First-principles data

Task: estimate the DD-r2SCANH result for K₄SeTe (R3̄m).
Answer: calculated minimum direct band gap 3.826 eV

Task: estimate the PBEsol result for CsAuF₆ (R3̄).
Answer: calculated minimum direct band gap 2.441 eV

Experiment gives unstrained TiO2 (anatase, I41/amd) a smallest direct gap of 3.5 eV.
Task: estimate the DD-r2SCANH result for TiO₂-II (Pbcn) (-1.5% (001) biaxial strain).
Answer: calculated minimum direct band gap 4.322 eV

Task: estimate the HSE12s result for InGaTe2 (P3m1).
Answer: calculated minimum direct band gap 0.961 eV

In the lab, N2 (Pa-3) shows an optical gap of 8.5 eV (film, 6 K, VUV absorption).
Q: What does HSE06+D3 give for N (Cmcm) (+3% uniaxial strain along [010])?
A: The calculated minimum direct band gap is 9.653 eV, the ΔE vs. the undeformed cell is -0.053 meV/atom and the applied uniaxial stress (σ > 0 for tension) is 0.137 GPa.

Task: estimate the HSE06 result for GaB₂N₂P (I4̄m2) (-0.5% (110) biaxial strain).
Answer: calculated minimum direct band gap 1.939 eV

Q: What does HSE06 give for Cd₂SnGeAs₄ (I4̄)?
A: The calculated minimum direct band gap is 0.372 eV.

Q: What does ωB97X give for K₄SSe (R3̄m)?
A: The calculated minimum direct band gap is 7.271 eV.